AlGaInSb$_3$ (space group P3m1, no. 156), (11-20)-oriented surface, t$_{film}$ = 8.9 Å by DFT-PBEsol => electron affinity 4.02 eV
TiSi2, (001) film, about 7 Å thick by DFT-r2SCAN => density of states within about 0.2 eV of the Fermi level 0.415 states/eV per atom
FeNiB (space group Ima2), neutral B-on-Ni antisite, 24-atom cell by DFT-PBEsol => mean outward shift of the defect site's first shell of neighbours -0.031 Å, largest shift of a host atom 0.221 Å
SiGe$_3$O$_8$ (space group P-4m2, no. 115) by DFT-PBE => volume 20.2 Å³/atom
In$_2$S$_3$ (space group R-3, no. 148), (11-20)-oriented surface, t$_{film}$ = 12.9 Å by DFT (LDA) => electron affinity 5.72 eV
TaTe$_4$, (110) slab, thickness of about 9 Å, with substitution of the outermost Te by S by optB88-vdW => density of states within about 0.2 eV of the Fermi level 0.475 states/eV per atom
ZrHfO$_4$ (space group Pc, no. 7), (010)-oriented surface, t$_{film}$ = 10.5 Å by PBE0@PBE => ionization potential 8.82 eV
WC-type MoP, (11-20)-oriented surface, t$_{film}$ = 4.8 Å by DFT-PBEsol => mean distance to the nearest neighbour 2.394 Å, distance between the film's outermost nuclei 3.672 Å, shortest distance between two atoms 2.333 Å
antifluorite PtK$_2$Cl$_6$, (110)-oriented surface, t$_{film}$ = 10.3 Å by DFT-PBEsol => electron affinity 5.10 eV
Al$_2$GaInN$_4$ (space group Pm, no. 6), Mg-for-Al substitution (site 2 of 2), 1 out of 8 by DFT-PBE => lattice constant a 5.323 Å, lattice constant b 3.248 Å, lattice constant c 5.704 Å, mean distance from the doped site to its 4 nearest neighbours 2.101 Å, change in volume per atom 1.160 %
MoSTe (space group Cm, no. 8) by PBE+D2 (remark: doubtful: it includes the strain energy of another functional's geometry) => formation energy -0.54 eV/atom
Hf2Zr2SeS3Te4, sheet by DFT-PBEsol => mean distance to the nearest neighbour 2.647 Å, height between the outermost atoms 3.803 Å, lattice constant a 7.391 Å, lattice constant b 13.06 Å, mean distance from Se to its 3 nearest neighbours 2.673 Å, mean distance from S to its 3 nearest neighbours 2.538 Å
Al$_2$CoRu (space group P4/mmm, no. 123), (110)-oriented surface, t$_{film}$ = 4.1 Å by DFT-PBEsol => mean distance to the nearest neighbour 2.429 Å, distance between the film's outermost nuclei 2.213 Å, shortest distance between two atoms 2.399 Å
Zr2Si (space group I4/mcm), (101) surface, 4.1 Å film by DFT-PBE => theoretical band gap 0.00 eV [experiment: bulk Zr2Si (tetragonal, I4/mcm): band gap 0 eV (metallic, no gap)]
SiO2, (001) film, about 9 Å thick by MS2 => electron affinity 4.27 eV
dhcp Co by DFT-PBEsol => volume 10.3 Å³/atom [experiment: Co (Fm-3m): volume 11.13 Å³/atom (diffraction)]
HfSe$_2$, two-dimensional structure, +1% in-plane biaxial strain by DFT-HSE06 => ionization potential 6.07 eV
Sn$_2$CGe (space group Cm, no. 8) by DFT-r2SCAN => density of states within about 0.4 eV of the Fermi level 0.079 states/eV per atom
Al$_6$MoTi (space group C2/m, no. 12), (010)-oriented surface, t$_{film}$ = 9.5 Å by r2SCAN+D3(BJ)-ATM (remark: doubtful: it includes the strain energy of another functional's geometry) => surface energy 2.20 J/m2
MgSiO$_3$ (space group R32, no. 155) by MACE-MPA-0 (machine-learned potential) => shear modulus (Hill average) 117.1 GPa, Young's modulus (Hill average) 295.1 GPa, elastic constant C11 355.7 GPa, elastic constant C12 151.6 GPa, elastic constant C13 101.7 GPa, elastic constant C33 426.0 GPa [experiment: MgSiO3 (orthorhombic perovskite, Pnma): shear modulus 184 GPa; MgSiO3 (phase not stated): Young's modulus 90 GPa (ceramic)]
K$_4$BrCl$_3$ (space group Im-3m, no. 229) by DFT-PBEsol => mean electronic relative permittivity 2.764, long-wavelength refractive index (mean over directions) 1.663, birefringence (extraordinary less ordinary index) 0.000
ZnHgCdTe$_3$ (space group Imm2, no. 44) by DFT-r2SCAN => hole mass (harmonic mean over directions) 0.145 m_e
YLa (space group P-6m2, no. 187), (11-20)-oriented surface, t$_{film}$ = 10.9 Å by SevenNet-l3i5 (machine-learned potential) => surface energy 0.53 J/m2
Ga$_6$InAs$_2$Sb$_5$ (space group R3m, no. 160) by DFT-PBEsol => formation energy -0.15 eV/atom
CdTiYSi$_2$ (space group P3m1, no. 156) by DFT-PBEsol => density 4.912 g/cm³, mean distance to the nearest neighbour 2.629 Å, mean distance from Ti to its 7 nearest neighbours 2.761 Å, mean distance from Cd to its 7 nearest neighbours 2.762 Å
HfSiC$_2$ (space group P3m1, no. 156), (11-20)-oriented surface, t$_{film}$ = 4.9 Å by DFT-PBEsol => work function 3.66 eV
GeSi$_5$N$_8$ (space group Pm, no. 6), neutral missing N atom (site 1 of 8), 28-atom simulation cell, with respect to the elemental phases by PET-OMat-S (machine-learned potential) => formation energy 4.61 eV
YBaCuFeO5 (space group P4mm), N substituting for O (5-fold site), 20% N by DFT (LDA) => density of states within about 0.4 eV of the Fermi level 0.367 states/eV per atom, spin polarisation near the Fermi level 2.28 %, net spin moment of the cell 2.824 μB, largest spin moment on one atom 2.071 μB
NbTaTi$_2$O$_8$ (space group Pm, no. 6) by DFT-PBEsol (remark: doubtful: the cell and its end members may not have kept one structure) => energy of mixing from TiNbO4 and TiTaO4 in the Pmn21 structure -0.957 meV/atom
MoTiS$_4$ (space group P-6m2, no. 187), neutral interstitial Ti, 24-atom simulation cell, with respect to the elemental phases by revPBE (remark: doubtful: it includes the strain energy of another functional's geometry) => formation energy -1.67 eV
Mg$_3$Pb$_2$SnSe$_6$ (space group C2/m, no. 12) by DFT-PBE => formation energy -0.84 eV/atom
3R-GaSe, two-dimensional structure, 3 layers thick by PBE+D3(BJ) => mean distance to the nearest neighbour 2.468 Å, height between the outermost atoms 20.72 Å, mean spacing of the layers 7.945 Å